First-principles data

| Crystal | Symmetry | Case | Functional | Volume [Å³ per atom] | measured |
|---|---|---|---|---|---|
| orthorhombic Cu3Mg | Cmmm | - | PBE | 13.6 | - |
| orthorhombic IrO4Rh | Cmmm | -1% (100) biaxial strain | PET-MAD-S 1.6 (machine-learned potential) | 10.4 | - |
| tetragonal MoO5W | I4mm | - | PET-OMAD-S (machine-learned potential) | 17.5 | - |
| tetragonal Al4La | I4/mmm | - | r²SCAN | 21.1 | - |
| trigonal AlIrRh | P3m1 | - | PBEsol | 13.7 | - |
| rhombohedral PbSeSnTe | R3m | - | PET-OMat-S (machine-learned potential) | 31.6 | - |
| trigonal Ga2N6Sc3Y | P3m1 | - | r²SCAN | 11.2 | - |
| hexagonal Co2CuLa3Tm12 | P-62m | - | PBE | 28.1 | - |
| delafossite CoO2Pt | - | - | SevenNet-0 (machine-learned potential) | 10.6 | - |
| hexagonal In2MgO6Sn | P-6m2 | - | PBE | 13.1 | - |
| tetragonal Pb2SSe | P4/mmm | at p = 2 GPa | SevenNet-0 (machine-learned potential) | 27.5 | - |
| cubic aluminium | Fm-3m | +1% (001) biaxial strain | MEAM (force field) | 16.7 | unstrained Al (Fm-3m): volume 16.41 Å³/atom (diffraction) |